Computed values

Q: What does PBEsol give for cobalt iridium silicide (CoIr3Si4) in Pm?
A: The theoretical density is 11.64 g/cm3, the average nearest-neighbor distance ⟨d_NN⟩ is 2.356 angstrom, the lattice parameter a is 5.489 angstrom, the b is 3.101 angstrom, the lattice constant c is 6.271 angstrom and the conventional-cell β is 90.48 degrees.

Task: estimate the PBEsol result for rubidium silver oxide (RbAgO) in P4/nmm.
Answer: theoretical density 4.659 g/cm3, average nearest-neighbor distance ⟨d_NN⟩ 2.212 angstrom, lattice parameter a 4.647 angstrom, lattice constant c 6.910 angstrom and mean first-shell distance at the Ag site 1.975 angstrom

Task: estimate the rVV10 result for GeBi2Sb2S7 in P3m1.
Answer: theoretical density 5.272 g/cm3, average nearest-neighbor distance ⟨d_NN⟩ 2.764 angstrom, lattice parameter a 4.008 angstrom, lattice constant c 21.70 angstrom and mean first-shell distance at the S site 2.844 angstrom

Task: estimate the PBEsol result for RuRh2Ni in P3m1.
Answer: theoretical density 11.85 g/cm3, average nearest-neighbor distance ⟨d_NN⟩ 2.548 angstrom, lattice parameter a 2.664 angstrom, lattice constant c 8.336 angstrom and mean bond length between the Rh site and its 12 nearest neighbours 2.649 angstrom

Experiment gives KNbO3 (P4mm) a = 3.997 Å (tetragonal perovskite). Experiment gives KNbO3 (orthorhombic, Amm2) a density of 4.617 g/cm³.
Task: estimate the PBEsol result for potassium niobium oxide (KNbO3) in P4mm.
Answer: theoretical density 4.670 g/cm3, lattice parameter a 3.970 angstrom and lattice constant c 4.061 angstrom

Task: estimate the PBEsol result for rhenium bismuth sulfide (Re3Bi2S3) in P-62m.
Answer: theoretical density 11.62 g/cm3, average nearest-neighbor distance ⟨d_NN⟩ 2.489 angstrom, lattice parameter a 7.078 angstrom, lattice constant c 3.534 angstrom and mean bond length between the Bi site and its 14 nearest neighbours 3.064 angstrom

Q: What does PBE give for magnesium cadmium tin oxide (MgCdSn4O6) in P3m1?
A: The theoretical density is 5.218 g/cm3, the average nearest-neighbor distance ⟨d_NN⟩ is 2.184 angstrom, the lattice parameter a is 3.462 angstrom, the lattice constant c is 21.70 angstrom and the mean bond length between the Sn site and its 4 nearest neighbours is 2.430 angstrom.

As measured, ZrSiTe (P4/nmm) has a density of 6.309 g/cm³ (tetragonal, X-ray density from lattice parameters) and a = 3.7, c = 9.51 Å.
Q: What does PBE+D3(BJ) give for ZrSiTe in P4/nmm?
A: The theoretical density is 6.594 g/cm3, the average nearest-neighbor distance ⟨d_NN⟩ is 2.767 angstrom, the lattice parameter a is 3.690 angstrom, the lattice constant c is 9.134 angstrom and the mean bond length between the Si site and its 8 nearest neighbours is 2.704 angstrom.